Y2LuInO [P4/mmm], at 15 GPa / PBEsol / N(E) within ~0.2 eV of EF: 0.453 states/eV per atom
LaPdZnGe2 [I-4m2] / HSE06 / N(E) within ~0.2 eV of EF: 0.187 states/eV per atom
orthorhombic TaSc3N4 [#65] / PBEsol / N(E) within ~0.2 eV of EF: 0.224 states/eV per atom / polycrystalline shear modulus in the Voigt-Reuss-Hill approximation: 186.4 GPa / VRH Young's modulus: 447.6 GPa / Poisson's ratio (Hill): 0.201 / polycrystalline P-wave velocity: 8.347 km s⁻¹ / polycrystalline shear wave velocity: 5.108 km s⁻¹
D019 SnFe3, -0.5% uniaxial strain along [1-100] / HSE06 / N(E) within ~0.2 eV of EF: 0.322 states/eV per atom / spin polarisation near the Fermi level: -25.15 % / maximum local spin moment: 3.068 μ_B / elastic strain energy: -0.021 meV per atom / applied uniaxial stress (σ > 0 for tension): 0.264 GPa; vs measured: unstrained SnFe3 (P63/mmc): ordered moment = 2.27 μB (single crystal, for Fe, 2 K, SQUID saturation magnetisation per Fe)
tetragonal Sn7In [#121] / r²SCAN / N(E) within ~0.2 eV of EF: 0.420 states/eV per atom
trigonal Zn2Pt2LaSr [#164] / PBEsol (remark: doubtful) / N(E) within ~0.2 eV of EF: 0.570 states/eV per atom
orthorhombic Pd2ZrY [#38] / LDA / N(E) within ~0.2 eV of EF: 0.720 states/eV per atom / mean Fermi speed: 3.475 10⁵ m/s
tetragonal In4TaHf [#123], +2% biaxial strain in the (001) plane / MS2 / N(E) within ~0.2 eV of EF: 0.527 states/eV per atom
L11 AgPd [#166] / LDA / N(E) within ~0.2 eV of EF: 0.490 states/eV per atom / mean Fermi speed: 6.430 10⁵ m/s / direction-averaged Drude plasma frequency: 6.288 eV / intraband plasma frequency ωp (E ∥ ab): 6.548 eV / Drude plasma frequency for light polarized along c: 5.732 eV / ρ0λ averaged over transport directions: 9.075 10⁻¹⁶ Ω m²
B1 InSe, +2% uniaxial strain along [001] / rev-vdW-DF2 / N(E) within ~0.2 eV of EF: 0.480 states/eV per atom / mean Fermi speed: 8.512 10⁵ m/s / elastic strain energy: 1.368 meV per atom / applied uniaxial stress (σ > 0 for tension): 0.542 GPa
tetragonal ZrSc4N4 [#87] / LDA / N(E) within ~0.2 eV of EF: 0.322 states/eV per atom
T′-La2CuO4 [I4/mmm], -2.25% biaxial strain in the (100) plane / r2SCAN+SOC (remark: doubtful: the cell isn't fully relaxed) / N(E) within ~0.2 eV of EF: 0.112 states/eV per atom / elastic strain energy: 10.08 meV per atom / average in-plane normal stress (+ tensile, − compressive): -5.412 GPa
cubic WO2 [#225], at 15 GPa / r²SCAN / N(E) within ~0.2 eV of EF: 1.430 states/eV per atom / mean Fermi speed: 2.059 10⁵ m/s
orthorhombic Ag2Ca [#74], +3% biaxial strain in the (010) plane, other dimensions held / HSE06 / N(E) within ~0.2 eV of EF: 0.336 states/eV per atom / elastic strain energy: 16.33 meV per atom / average in-plane normal stress (+ tensile, − compressive): 3.329 GPa
orthorhombic PtFeMn [#44] / PBEsol (remark: not the ground state) / N(E) within ~0.2 eV of EF: 1.262 states/eV per atom / mean Fermi speed: 2.802 10⁵ m/s / spin polarisation near the Fermi level: 19.38 % / polycrystalline shear modulus in the Voigt-Reuss-Hill approximation: 65.97 GPa / VRH Young's modulus: 167.3 GPa / maximum local spin moment: 2.954 μ_B
tetragonal CoTi2 [#140] / HSE06 / N(E) within ~0.2 eV of EF: 0.727 states/eV per atom
hexagonal AlPd3 [#194], on the lattice of Ag3Al / MS0 / N(E) within ~0.2 eV of EF: 0.926 states/eV per atom
trigonal AlAgCo2 [#156] / PBEsol / N(E) within ~0.2 eV of EF: 0.805 states/eV per atom / mean Fermi speed: 2.904 10⁵ m/s / spin polarisation near the Fermi level: -48.19 % / polycrystalline shear modulus in the Voigt-Reuss-Hill approximation: 56.86 GPa / VRH Young's modulus: 151.9 GPa / single-crystal elastic constant C11: 230.0 GPa
cubic Co3Mo [#221] / LDA / N(E) within ~0.2 eV of EF: 0.938 states/eV per atom / mean Fermi speed: 2.354 10⁵ m/s / maximum local spin moment: 0.000 μ_B / spin polarisation near the Fermi level: -2.24 %
tetragonal AlIr2VY [#119] / PBEsol / N(E) within ~0.2 eV of EF: 1.115 states/eV per atom / polycrystalline shear modulus in the Voigt-Reuss-Hill approximation: 26.53 GPa / VRH Young's modulus: 75.64 GPa / single-crystal elastic constant C11: 178.4 GPa / single-crystal elastic constant C12: 160.4 GPa / single-crystal elastic constant C13: 154.3 GPa
AgMgBi [C2/m] / HSE06 / N(E) within ~0.2 eV of EF: 0.053 states/eV per atom
trigonal Ga3Cu2 [#164] / optB88-vdW / N(E) within ~0.2 eV of EF: 0.395 states/eV per atom
orthorhombic ZnPt2Rh [#65], -1.5% biaxial strain in the (001) plane / HSE06 / N(E) within ~0.2 eV of EF: 0.569 states/eV per atom / mean Fermi speed: 6.231 10⁵ m/s / average in-plane normal stress (+ tensile, − compressive): -5.789 GPa
monoclinic In2AlMgSr2 [#8], +1.5% uniaxial strain along [010] / PBEsol / N(E) within ~0.2 eV of EF: 0.428 states/eV per atom / elastic strain energy: 1.302 meV per atom / applied uniaxial stress (σ > 0 for tension): 0.956 GPa